palmierite-type Sr3(PO4)2: calculated and measured properties

Formation energy: experiment: -4129 kJ/mol, or -3.292 eV/atom (formation enthalpy, 298 K); -985.4 kcal/mol, or -3.287 eV/atom (formation enthalpy, 298 K); -980 kcal/mol, or -3.27 eV/atom (formation enthalpy, 298 K) | calculated: PBE0 -3.028 eV/atom; PBEsol -3.008 eV/atom; r²SCAN+rVV10 -3.227 eV/atom; BLYP -2.927 eV/atom; r²SCANh -3.184 eV/atom; r2SCAN -3.162 eV/atom; SCAN -3.186 eV/atom; PBE -2.878 eV/atom; MS2 -2.987 eV/atom; HSE06 -3.011 eV/atom; rVV10 -3.044 eV/atom; r²SCAN0 -3.216 eV/atom; LDA -3.338 eV/atom; BEEF-vdW -2.938 eV/atom
Volume: experiment: 12.69 Å³/atom (diffraction) | calculated: revPBE+D3 12.91 Å³/atom; PBE 13.24 Å³/atom; WC 12.5 Å³/atom; r²SCAN0 12.6 Å³/atom; PBEsol 12.63 Å³/atom; r2SCAN 12.79 Å³/atom; revPBE 13.72 Å³/atom; optB88-vdW 12.89 Å³/atom; RPBE 13.89 Å³/atom; PBE0 12.85 Å³/atom; r²SCANh 12.71 Å³/atom; LDA 12.11 Å³/atom; HSEsol 12.43 Å³/atom; BEEF-vdW 13.37 Å³/atom
Lattice constant c: experiment: 19.79 Å; 19.785 Å (diffraction) | calculated: r²SCANh 19.77 Å; PBE 20.02 Å; AM05 19.8 Å; r2SCAN 19.82 Å; r²SCAN+rVV10 19.75 Å; BLYP 20.17 Å; HSE06 19.82 Å; LDA 19.47 Å; PBE0 19.81 Å; r²SCAN+D3 19.74 Å; vdW-DF2 20.17 Å; SCAN 19.76 Å; PBEsol 19.73 Å; r²SCAN0 19.71 Å